DFT results

| formula | symmetry | system | theory | remark | result | lab value |
|---|---|---|---|---|---|---|
| hcp K | P63/mmc | - | DFT-PBEsol | - | volumetric mass density 0.938 g/cm3 | K (cubic, Im-3m): density = 0.86 g/cm³ (293 K) |
| NbW2S6 | - | sheet | r²SCAN+rVV10 | - | electron work function 5.94 eV | - |
| BiTeCl | P63mc, #186 | under uniaxial strain of +0.75% in the [0001] direction | r²SCAN+D3(BJ) | - | lattice parameter along the a axis 4.257 Å; unit-cell edge length c 12.73 Å; volumetric mass density 6.184 g/cm3; mean distance to the closest neighbouring atom 2.987 Å; d_min(Bi–first shell) 2.974 Å; longest Bi–X distance (X = first-shell neighbor) 3.013 Å | unstrained BiTeCl (P63mc): a = 4.241 Å |
| Hf2SrBaO6 | P4/mmm, #123 | under uniaxial strain of -2% in the [001] direction | AM05 | doubtful | harmonic mean of the directional hole effective masses 1.191 mₑ | - |
| Sn4S5Se3 | P3m1, #156 | under biaxial strain of +2.4% in the (0001) plane | PBE+D3(BJ) | doubtful | harmonic mean of the directional hole effective masses 0.616 mₑ | - |
| HfTi3Si4 | Pmn21 | - | PET-MAD-S 1.6 (machine-learned potential) | - | volume 15.4 Å³/atom | - |
| delafossite TaCuN2 | R-3m, #166 | -3% [1-100] uniaxial strain, lateral dimensions fixed | DFT-PBE | - | harmonic mean of the directional hole effective masses 0.322 mₑ; energy relative to the unstrained structure 13.48 meV per atom; axial stress under uniaxial loading (tensile positive) -11.41 GPa | - |
| Sn2S3Se | P3m1, #156 | - | r²SCAN+rVV10 | - | average DOS within approximately ±0.2 eV of the Fermi level 0.286 states/eV per atom | - |
| Al11Ni2TaTi2 | P4mm, #99 | under biaxial strain of +1% in the (100) plane | EAM (force field) | - | volume 16.1 Å³/atom | - |
| α-Al2O3 | R-3c | at 3 GPa | DFT-PBEsol | - | ε(0) 9.9 | Al2O3 (R-3c) at ambient pressure: static permittivity = 10 (substrate, at 10 GHz) |
| TiBi2PbO6 | R3, #146 | under biaxial strain of +2% in the (0001) plane, other dimensions fixed | DFT (LDA) | - | calculated direct gap Eg,dir 2.398 eV | - |
| Cu2AgPd | P4/mmm, #123 | under biaxial strain of +1.5% in the (001) plane, other dimensions fixed | DFT-PBEsol | - | average DOS within approximately ±0.2 eV of the Fermi level 0.289 states/eV per atom; Fermi-surface average of vF 8.193 10⁵ m/s; energy relative to the unstrained structure 5.723 meV per atom; ⟨σ∥⟩ (tension positive) 4.647 GPa | - |
| PbSiS4 | P-4m2, #115 | - | DFT (LDA) | - | lowest ω_opt(Γ) (< 0 if imaginary) 26.07 1/cm | - |
| aktashite (Hg3Cu6As4S12) | - | under uniaxial strain of +1.5% in the [0001] direction | DFT-PBE | - | lattice parameter along the a axis 13.90 Å; unit-cell edge length c 9.601 Å; volumetric mass density 5.172 g/cm3; mean distance to the closest neighbouring atom 2.346 Å; d_min(S–first shell) 2.295 Å; longest S–X distance (X = first-shell neighbor) 2.623 Å | unstrained Hg3Cu6As4S12 (R3): a = 13.73, c = 9.329 Å (diffraction); unstrained Hg3Cu6As4S12 (aktashite, R3): density = 5.5 g/cm³ |
| PtIrMo4Nb2 | Pm, #6 | - | DFT (LDA) | - | volume 15.4 Å³/atom | - |
| LuYO3 | R32, #155 | under biaxial strain of -1% in the (11-20) plane | DFT-PBE | - | lattice strain perpendicular to the (11-20) planes 0.823 % | - |
| KMnBi | P4/nmm | - | DFT-PBE | - | net magnetic moment μ 0.00 μB per atom | - |
| Zr2CN | P4/mmm, #123 | lattice fixed to that of Nb2CN | revPBE | - | average DOS within approximately ±0.2 eV of the Fermi level 0.227 states/eV per atom | - |
| Al8Co2MgCa | Cmmm, #65 | under biaxial strain of +2% in the (001) plane | PET-OMat-S (machine-learned potential) | - | volume 17.9 Å³/atom | - |
| In3Sc | Pm-3m, #221 | lattice fixed to that of LaIn3 | DFT-PBEsol | - | mean distance to the closest neighbouring atom 3.327 Å; mean bond length between the Sc site and its 12 nearest neighbours 3.327 Å | - |
| ilmenite-type LiNbO3 | R-3 | - | revTPSS | doubtful | electron effective mass m* 3.10 mₑ | - |
| VNaO2 | C2/m, #12 | - | DFT-PBE | - | average DOS within approximately ±0.4 eV of the Fermi level 0.547 states/eV per atom; maximum local spin moment 1.334 μ_B | ordered moment = 0.98 μB (powder, for V) |
| GeBiSbS4 | R3m, #160 | under biaxial strain of -1% in the (0001) plane | rev-vdW-DF2 | doubtful: the gap is so narrow that the bands may be inverted | harmonic mean of the directional hole effective masses 0.477 mₑ | - |
| Nb2CN | P3m1, #156 | - | DFT (LDA) | - | average DOS within approximately ±0.2 eV of the Fermi level 0.692 states/eV per atom | - |
| AuTh | Cmcm, #63 | under biaxial strain of +1.5% in the (001) plane | DFT (r2SCAN) | - | longest Au–X distance (X = first-shell neighbor) 3.333 Å; lattice strain perpendicular to the (001) planes -1.812 % | - |
| Ag3Au | Cmmm, #65 | [010], [100] shear strain component = +3.6% | DFT (LDA) | - | average DOS within approximately ±0.2 eV of the Fermi level 0.276 states/eV per atom; energy relative to the unstrained structure 3.077 meV per atom; shearing stress 1.724 GPa | - |
| Cu2GePAs | P4mm, #99 | - | DFT-PBE | - | volumetric mass density 5.616 g/cm3; mean distance to the closest neighbouring atom 2.503 Å; lattice parameter along the a axis 3.643 Å; unit-cell edge length c 6.811 Å; mean bond length between the Ge site and its 5 nearest neighbours 2.690 Å | - |
| InTe | I4/mcm, #140 | - | DFT (LDA) | - | volume 30.2 Å³/atom | InTe (Fm-3m): volume = 29.22 Å³/atom (diffraction) |
| Mn2PtPd | Pmmm | +2.4% uniaxial strain along [100] | DFT-PBE | - | calculated electronic band gap 0.00 eV | - |
| Ru3Rh | Pm-3m | - | PBE+D3(BJ) | - | E_f 0.08 eV atom⁻¹ | - |
| SnTi5As6 | C2/m, #12 | - | DFT-PBE | - | average DOS within approximately ±0.4 eV of the Fermi level 0.624 states/eV per atom | - |
| cubic ZrN | - | - | revPBE | without LO-TO splitting | highest optical phonon frequency at Γ 467 1/cm | - |